First-principles data

Task: estimate the r²SCAN result for orthorhombic CoNiAgCu (Pmm2) (+0.5% uniaxial deformation along [001]).
Answer: atomic volume 12.7 A^3/atom

Q: What does MACE-MPA-0 (machine-learned potential) give for tetragonal CeNiSi (I4₁md)?
A: The atomic volume is 19.0 A^3/atom.

Task: estimate the r²SCAN result for Ga6Al2P5Sb3 (R3m) (-1.6% biaxial strain in the (11-20) plane).
Answer: atomic volume 23.0 A^3/atom

Task: estimate the r²SCAN result for Ru4Co2PdNi (Amm2).
Answer: atomic volume 12.8 A^3/atom

Task: estimate the Stillinger-Weber (force field) result for Cd5ZnS2Te4 (Cm) (+3% biaxial strain in the (001) plane).
Answer: atomic volume 30.9 A^3/atom

As measured, unstrained W18O49 (P2/m) has a volume of 13.16 Å³/atom (diffraction).
Q: What does GGA-PBEsol give for γ-tungsten oxide (W₁₈O₄₉) (+1.5% biaxial strain parallel to (001))?
A: The atomic volume is 13.4 A^3/atom.

Task: estimate the rev-vdW-DF2 result for orthorhombic HfS₅ (Cmcm).
Answer: atomic volume 21.8 A^3/atom

Q: What does GGA-PBEsol give for monoclinic MgZnSeTe (Cc)?
A: The atomic volume is 27.2 A^3/atom.

Task: estimate the MACE-MPA-0 (machine-learned potential) result for trigonal Co₅Ni₂Si₂Ge₂ (P3m1).
Answer: atomic volume 11.8 A^3/atom

Q: What does MACE-MPA-0 (machine-learned potential) give for MnFe6Al5 (Cmmm) (-3% biaxial strain in the (001) plane)?
A: The atomic volume is 11.7 A^3/atom.

Task: estimate the r2SCAN+D3(BJ) result for monoclinic TeSe₃O₈ (Pm) (+2% uniaxial deformation along [010]).
Answer: atomic volume 14.4 A^3/atom

Task: estimate the PET-OMAD-S (machine-learned potential) result for tetragonal HfV₂N (P4/nmm).
Answer: atomic volume 12.5 A^3/atom